Calculated properties

crystal & space group & measured & theory & result \\
\hline
Hf$_{2}$Se$_{3}$S & P-3m1 & Hf2Se3S (alloy, P-3m1): band gap = 1.35 eV (300 K, optical absorption edge) & HSE06 & calculated E$_{g}$^dir 1.36 eV \\
copper zinc aluminum selenide (CuZn$_{2}$AlSe$_{4}$) & I-4 & - & HSE06 & calculated E$_{g}$^dir 2.20 eV \\
Tl$_{2}$SbAsO$_{6}$ & P-31c & - & HSE06 & calculated E$_{g}$^dir 3.55 eV \\
AsTeCl & P6$_{3}$mc & - & r²SCAN+rVV10 & calculated E$_{g}$^dir 1.31 eV \\
rubidium sodium gallium arsenide (Rb$_{2}$NaGaAs$_{2}$) & Pccm & - & HSE06 & calculated E$_{g}$^dir 1.51 eV \\
KDA (KH$_{2}$AsO$_{4}$) & Fdd2 & KH2AsO4 (tetragonal, I-42d): density = 2.867 g/cm³ & HSE06 & calculated E$_{g}$^dir 6.06 eV; mass per unit volume 2.77 g/cm³; E$_{hull}$ (compound itself excluded from the hull) -30 meV/atom \\
magnesium vanadium oxide (MgV$_{2}$O$_{5}$) & Cmcm & - & HSE06 & calculated E$_{g}$^dir 3.86 eV \\
potassium amide (KNH$_{2}$) & P2$_{1}$/m & - & HSE06 & calculated E$_{g}$^dir 3.68 eV \\
thortveitite-type Mn2P2O7 & C2/m & - & r²SCAN+rVV10 & calculated E$_{g}$^dir 3.48 eV \\
Mg2CrF6 & Pmn21 & - & r²SCAN+rVV10 & calculated E$_{g}$^dir 1.43 eV \\
lithium calcium beryllium nitride (Li$_{2}$CaBeN$_{2}$) & R-3m & - & HSE06 & calculated E$_{g}$^dir 3.71 eV \\
tungsten sulfide (W$_{3}$S$_{16}$) & P1 & - & r²SCAN+rVV10 & calculated E$_{g}$^dir 1.46 eV \\